Calculated properties

MgZnO2 in R3m
functional: HSE06@PBE
computed smallest direct gap: 3.346 eV
measured: MgZnO2 (alloy, P63mc): band gap = 4.5 eV (film)

InGa3N3As in No. 156, [0001] axis strained uniaxially by +2.4%
functional: DFT-PBEsol
density of states within about 0.2 eV of the Fermi level: 0.114 states/eV per atom
energy relative to the unstrained cell: 4.400 meV/atom
uniaxial stress, positive in tension: 4.280 GPa

KAgAlF5 in No. 47, +2.25% shear deformation between [001] and [100]
functional: DFT-PBEsol
mean distance to the nearest neighbour: 2.032 Å
shortest distance from K to its first shell of neighbours: 2.766 Å
longest distance from K to its first shell of neighbours: 2.982 Å

Pb2FeNbO6 in No. 38
functional: DFT-PBE
formation energy: -1.72 eV per atom

Mn3PtNi2Sb3 in No. 156, (0001)-plane biaxial strain: -3%
functional: DFT (r2SCAN)
net magnetic moment: 1.35 μB per atom

Co3Ni2Si10 in No. 139, (110)-plane biaxial strain: -0.8%
functional: DFT-PBE
computed band gap: 0.00 eV

TaNbO5 in No. 12
functional: HSE06@PBE
computed smallest direct gap: 3.710 eV

SrBeTiPb2 in No. 129
functional: MS2
spin polarisation near the Fermi level: 11.64 %

YScInN3 in P-3m1, P-3m1 order with 33% unlike pairs
functional: PET-OMat-S (machine-learned potential)
bulk modulus: 163 GPa

La2Ag3Pd3Al4 in No. 38, (100)-plane biaxial strain: -0.8%
functional: PET-MAD-S 1.6 (machine-learned potential)
energy relative to the unstrained cell: 1.264 meV/atom
mean in-plane stress, positive in tension: -1.287 GPa

Ge3As4 in No. 176
functional: DFT (LDA)
density of states within about 0.4 eV of the Fermi level: 0.281 states/eV per atom

TiNb2CN2 in No. 44, [001] axis strained uniaxially by +1.5%
functional: PET-OMAD-S (machine-learned potential)
volume: 10.4 Å³ per atom

Bi2Te2S in R-3m
functional: PBEsol+D3(BJ)
volume: 29.4 Å³ per atom
measured: volume = 32.29 Å³/atom (diffraction)

Ba2Ag2CS in P-6m2
functional: PET-OMAD-S (machine-learned potential)
shear modulus (Hill average): 18.55 GPa
Young's modulus (Hill average): 49.94 GPa
elastic constant C11: 87.92 GPa
elastic constant C12: 61.55 GPa
elastic constant C13: 33.40 GPa
elastic constant C33: 68.37 GPa

marcasite-type RuAs2 in Pnnm, +1.5% uniaxial strain along [010]
functional: DFT-PBEsol
computed band gap: 0.42 eV
measured: unstrained RuAs2 (Pnnm): band gap = 0.69 eV (powder, temperature-dependent resistivity)

CaMg2PBi in No. 156, +3.6% biaxial strain in (11-20), no Poisson relaxation
functional: DFT-PBEsol
mean distance to the nearest neighbour: 2.799 Å
shortest distance from Mg to its first shell of neighbours: 2.651 Å
longest distance from Mg to its first shell of neighbours: 2.867 Å

LaNi2Ge2 in No. 139
functional: vdW-DF-cx
density of states within about 0.2 eV of the Fermi level: 0.814 states/eV per atom

SnGe7 in No. 8, at p = 2 GPa
functional: PET-MAD-S 1.6 (machine-learned potential)
volume: 23.7 Å³ per atom

GeSb2STe3, atomically thin sheet, uniaxial strain εyy = -1.5%, y in-plane and ⊥ shortest lattice vector
functional: DFT-PBEsol
remark: doubtful
ionization potential: 4.84 eV

BaPbHf2O6 in No. 123
functional: DFT-PBEsol
elastic constant C33: 355.5 GPa
elastic constant C44: 79.92 GPa
Poisson's ratio (Hill average): 0.266
longitudinal speed of sound in a polycrystal: 5.727 km/s
transverse speed of sound in a polycrystal: 3.234 km/s
elastic Debye temperature: 443.8 K

rock-salt CaS in No. 225
functional: optB88-vdW
bulk modulus: 61 GPa
measured: bulk modulus = 64 GPa

Heusler MnCo2Sb in No. 225
functional: PET-OMat-S (machine-learned potential)
longitudinal speed of sound in a polycrystal: 5.179 km/s
transverse speed of sound in a polycrystal: 2.749 km/s
elastic Debye temperature: 383.7 K

AuAg in No. 221
functional: PBE+SOC
remark: doubtful: it includes the strain energy of another functional's geometry
formation energy: -0.01 eV per atom
measured: Ag0.5Au0.5 (alloy, Fm-3m): formation enthalpy = -0.95 kcal/mol (solid solution)

CdZn5STe5 in No. 156
functional: rev-vdW-DF2
remark: doubtful: it includes the strain energy of another functional's geometry
formation energy: -0.43 eV per atom

LiAu in No. 221, at the lattice parameters of LiHg
functional: DFT-PBE
mean distance to the nearest neighbour: 2.888 Å
mean distance from the Au site to its 8 nearest neighbours: 2.888 Å

MgCoO3 in Pm-3m
functional: DFT-PBEsol
formation energy: -1.26 eV per atom

AlB2N3 in No. 36
functional: GW (G0W0 from PBE)
computed smallest direct gap: 5.968 eV

PbAl2ZrO6 in No. 123
functional: SevenNet-0+D3(BJ) (machine-learned potential)
remark: without LO-TO splitting
highest zone-center phonon frequency: 871 cm⁻¹

In4P3N in No. 215
functional: DFT-PBEsol
remark: doubtful
density of states within about 0.2 eV of the Fermi level: 0.035 states/eV per atom

ScIn2AlN4 in No. 25
functional: PET-OMat-S (machine-learned potential)
volume: 11.6 Å³ per atom

Ge3Si in No. 166
functional: GFN1-xTB (tight binding)
lowest optical phonon at the zone centre (negative if imaginary): 45.56 cm⁻¹

FeAg in Cmmm
functional: MACE-MPA-0 (machine-learned potential)
volume: 15.2 Å³ per atom